Cu2C3S3 in P-1 (at 6 gigapascals) was studied in PBEsol, where its V/N equals 12.3 Å^3/atom.

Within SevenNet-0 (machine-learned potential), Sc4BiSe3 in P2/c is found to have a V/N of 22.5 Å^3/atom.

Bi4Pt4Zr2Hf in I-42m was studied in HSE06, where its V/N equals 24.2 Å^3/atom.

Zn4AtI7 in Cm was studied in LDA, where its V/N equals 30.7 Å^3/atom.

Within MACE-MPA-0 (machine-learned potential), InPd6V in P4/mmm (at 5 gigapascals) is found to have a V/N of 15.2 Å^3/atom.

Within r2SCAN, Li8Cu in I4/mmm (-1% biaxial strain in the (100) plane) (remark: doubtful) is found to have a V/N of 17.5 Å^3/atom.

RbK2AsF6 in Fm-3m was studied in LDA, where its V/N equals 18.4 Å^3/atom.

Within MEAM (force field), ZrCu in Cm (uniaxially strained by -3% along [001]) is found to have a V/N of 17.1 Å^3/atom.

Within SevenNet-0 (machine-learned potential), Sn5STe4 in R-3m (-1% biaxial strain in the (10-10) plane) is found to have a V/N of 31.0 Å^3/atom.

Within r2SCAN, In2AlN3 in P3m1 is found to have a V/N of 13.8 Å^3/atom.

CuVTe2 in P21/m (parallel spin alignment) was studied in PBEsol, where its V/N equals 21.7 Å^3/atom.

Within PBEsol, BeCdHgSe3 in P3m1 is found to have a V/N of 24.5 Å^3/atom.

Within r2SCAN, AlIn4P4As in I-4m2 is found to have a V/N of 25.1 Å^3/atom.

Within PBEsol, lead telluride in P63/mmc is found to have a V/N of 33.9 Å^3/atom. In experiments on PbTe (Fm-3m), the volume is 33.61 Å³/atom (298 K, diffraction).

Within SOGGA11, MgAg2Sr2O2Se2 in I4/mmm is found to have a V/N of 19.1 Å^3/atom.

ScBiTe3 in R3m was studied in PBEsol, where its V/N equals 30.5 Å^3/atom.